formula & symmetry & system & functional & remark & result & measured \\
\hline
As$_2$Se$_3$ & C2/m, #12 & - & HSE06+D3 & - & cell parameter a 13.76 Å; b lattice parameter 3.704 Å; unit-cell parameter c 9.501 Å; density 5.324 g/cm^3; ⟨d$_{NN}$⟩ 2.457 Å; conventional-cell β 94.85 deg & a = 13.37, b = 3.73, c = 9.31 Å (powder, diffraction, on the paper's own axes); As2Se3 (amorphous): density = 4.65 g/cm³ \\
SrO2 & Pnma & - & HSE06 & - & calculated bandgap energy 4.45 eV & - \\
Cr$_4$CoNiB$_4$ & Pmmm, #47 & (100) in-plane biaxial strain of -1% & r2SCAN & - & electronic density of states near the Fermi level (within about 0.2 eV) 0.642 states/eV per atom; E$_{strain}$ 2.599 meV atom⁻¹; mean in-plane stress σ$_∥$ (positive = tensile) -4.854 GPa & - \\
BaSrNH & Cm, #8 & - & PET-MAD-S 1.6+D3(BJ) (machine-learned potential) & - & average volume per atom 20.9 Å^3/atom & - \\
V2FeC2 & Cmc21 & - & LDA & doubtful: it includes the strain energy of another functional's geometry & formation energy -0.31 eV per atom & - \\
Ag$_7$In$_2$ & P$\bar{3}$m1, #164 & - & r2SCAN & - & electronic density of states near the Fermi level (within about 0.2 eV) 0.271 states/eV per atom & - \\
V$_6$AgSe$_8$ & R$\bar{3}$, #148 & - & rMS-RPBEl & - & formation energy -0.55 eV per atom & - \\
CuAgPtNiAl$_4$ & Pmmm, #47 & - & vdW-DF-C09 & - & electronic density of states near the Fermi level (within about 0.2 eV) 0.221 states/eV per atom & - \\
Sr2Ca2Sb2S & I4/mmm & on the lattice of Sr2Ca2Sb2Se & TPSSh & - & calculated smallest direct gap 1.628 eV & - \\
MgZnS$_2$ & Cc, #9 & - & r2SCAN & - & formation energy -1.31 eV per atom & - \\
Si$_2$H$_2$Cl$_4$ & P2$_1$/c, #14 & at a pressure of 2 GPa & HSE06+BSE & - & binding energy E$_{bind}$ of the lowest momentum-direct exciton 1.524 eV; lowest bright exciton energy 4.298 eV; refractive index at 589 nm including excitonic effects 1.891 & - \\
CaLaGaGe & Amm2 & - & r2SCAN & - & formation energy -0.79 eV per atom & - \\
Hg2Zn2STe3 & R3m & - & PET-OMAD-S (machine-learned potential) & - & single-crystal elastic constant C44 14.68 GPa; VRH Poisson's ratio 0.354; polycrystalline longitudinal sound velocity 3.112 km/s; transverse acoustic velocity v$_T$ in polycrystalline form 1.478 km/s; Debye characteristic temperature from elastic data 161.2 K & - \\
YbPt$_5$ & Cm, #8 & - & PBEsol & - & average volume per atom 16.9 Å^3/atom & - \\
KLuS$_2$ & P6$_3$/mmc, #194 & - & r2SCAN & - & Debye characteristic temperature from elastic data 300.4 K & - \\
Cd$_2$Hg$_2$ZnSe$_3$S$_2$ & Cm, #8 & (100) in-plane biaxial strain of +1% & PBEsol & doubtful: the gap is so narrow that the bands may be crossed or inverted & calculated smallest direct gap 0.064 eV & - \\